First-principles data

[r2SCANh] alpha-SeSn: cell volume per atom = 28 Å³ per atom; vs expt.: SeSn (Fm-3m): volume 27.27 Å³/atom (diffraction)
[vdW-DF2] B6Pr [Pm-3m]: cell volume per atom = 10 Å³ per atom; vs expt.: volume 10.00 Å³/atom (diffraction)
[HSE06] CaNb2O6 [Pbcn]: total (electronic + ionic) dielectric constant = 19; vs expt.: static permittivity 22.8 (298 K, component 11, at 5-500 kHz)
[PBE] InKS2 [C2/c]: cell volume per atom = 29 Å³ per atom; vs expt.: volume 27.91 Å³/atom (diffraction)
[r2SCAN+rVV10] BiCuOSe [P4/nmm]: formation enthalpy = -0.8 eV per atom
[PBE+D3] AuCl4Rb [C2/c]: a = 12.321 angstrom, lattice parameter b = 5.803 angstrom, lattice parameter c = 9.989 angstrom, angle β between lattice vectors a and c = 101.60 °; vs expt.: b = 5.902 Å (crystal structure determination, on the paper's own axes)
[DD-r2SCANH with spin-orbit coupling] gurimite (Ba3O8V2), using the r²SCAN-relaxed structure: calculated direct band gap = 6.83 eV; vs expt.: band gap 3.57 eV (powder, UV-vis diffuse reflectance)
[revTPSS] portlandite (CaH2O2): formation enthalpy = -1.8 eV per atom; vs expt.: formation enthalpy -986.09 kJ/mol (single crystal, 298.15 K, solution calorimetry)
[MS2] CdCl2-type NiI2 [R-3m]: formation enthalpy = -0.3 eV per atom; vs expt.: formation enthalpy -23 kcal/mol (CdCl2 type, 298 K)
[PBE] rocksalt CsF [Fm-3m]: effective isotropic shear modulus μ = 9.54 GPa, orientation-averaged Young's modulus = 24.8 GPa, polycrystalline Poisson's ratio ν = 0.301, single-crystal elastic constant C11 = 37.4 GPa, single-crystal elastic constant C12 = 12.5 GPa, single-crystal elastic constant C13 = 12.5 GPa; vs expt.: shear modulus 9.61 GPa (NaCl structure, polycrystal, 298 K, Voigt-Reuss-Hill average of single-crystal constants, from single-crystal elastic constants), Young's modulus 25.41 GPa (NaCl structure, polycrystal, 298 K, Voigt-Reuss-Hill average of single-crystal constants, from single-crystal elastic constants), Poisson's ratio 0.323 (NaCl structure, polycrystal, 298 K, Voigt-Reuss-Hill average of single-crystal constants, from single-crystal elastic constants), C11 44.06 GPa (NaCl structure, single crystal, 298 K, adiabatic, ultrasonic), C12 12.45 GPa (300 K)
[vdW-DF3-opt2] Cu [Fm-3m]: a = 3.602 angstrom; vs expt.: a = 3.62 Å (293 K)
[MS2] sillenite Bi12O20Si: formation enthalpy = -1.4 eV per atom